Simulation summary

Within GGA-PBEsol, the (10-10) surface of YPt2Al (P63/mmc) (3.7 Å film) is found to have an E<sub>vac</sub> − E<sub>F</sub> of 3.58 eV.
Within r²SCAN, orthorhombic BaTeS<sub>3</sub> (Pnma, orthorhombic) is found to have a volume per atom of 29.1 Å3/atom.
Ca substituting for Mg in Mg2In9Bi (P4/mmm) (1 in 4) was studied in r²SCAN (remark: doubtful: the k-mesh, or the interpolation on it, may be too coarse), where its unit-cell edge length a equals 4.783 angstrom, its c equals 13.70 angstrom and its avg. dopant–NN distance (12 neighbors) equals 3.360 angstrom.
Within MS1, zirconium on the vanadium site (Zr<sub>V</sub>) in tetragonal VSiSb (P4/nmm, tetragonal) (1 out of 8) is found to have a ΔE<sub>sub</sub> of -0.23 eV.
Within HSE, tetragonal AlCuCo (I4mm, tetragonal) is found to have a N(E) within ~0.4 eV of E<sub>F</sub> of 0.286 states/eV per atom.
Within PBEsol+SOC, cubic Co (cobalt metal) (Fm-3m, cubic) is found to have a N(E) within ~0.4 eV of E<sub>F</sub> of 1.164 states/eV per atom, a maximum spin magnetic moment on a single atom of 1.631 μ_B and a highest atom-resolved orbital moment m<sub>L</sub> in absolute value of 0.073 μ_B. In experiments on Co (cubic close-packed (fcc), nanocrystalline, Fm-3m), the ordered moment is 1.8 μB (film, 21.6 nm, for Co, 300 K, SQUID magnetometry).
Within PBEsol+DMFT, Mn2ZrCSi (Cmcm) is found to have a largest long-lived d-shell local moment in the paramagnetic state of 0.779 μ_B and a maximum instantaneous local moment of a d shell of 2.035 μ_B.
Within SOGGA11-X, orthorhombic WMnGa<sub>2</sub>O<sub>8</sub> (Cmmm, orthorhombic) is found to have a calculated maximum bandgap in the neighbourhood of the Fermi energy of 3.834 eV, a calculated energy of the lowest unoccupied state relative to the highest occupied state of 3.834 eV and a maximum spin magnetic moment on a single atom of 3.023 μ_B.
A neutral chromium monovacancy (V<sub>Cr</sub>) (6-fold site) in tetragonal Cr<sub>5</sub>MgS<sub>8</sub> (I-4m2, tetragonal) (pure-element reservoirs, 28-atom supercell) was studied in TM (remark: doubtful: it includes the strain energy of another functional's geometry), where its defect formation energy equals 2.82 eV.
Within r²SCAN, the (001) surface of AuAl8 (I4/mmm) (8.0 Å film) is found to have an average distance from each atom to its closest neighbor of 2.762 angstrom, a film thickness t from the outermost nuclear positions of 6.179 angstrom and a min. internuclear distance of 2.682 angstrom.
Within PET-OMat-S (machine-learned potential), tetragonal GaPdRuZr (100) (I-4m2, tetragonal) (t<sub>film</sub> = 6.3 Å) is found to have a γ<sub>surf</sub> of 1.67 J m⁻².
Within r²SCAN, VSe (Cmcm) is found to have a maximum spin magnetic moment on a single atom of 2.515 μ_B.